At the r2SCAN meta-GGA level, hexagonal tungsten monocarbide shows a cell volume per atom of 10.4 Å³/atom. In experiments on WC (P-6m2), the volume is 10.38 Å³/atom (diffraction).
According to PET-MAD-S 1.6 (machine-learned potential), InBPSb (R3m) (+1.5% (0001) biaxial strain) has a cell volume per atom of 22.3 Å³/atom.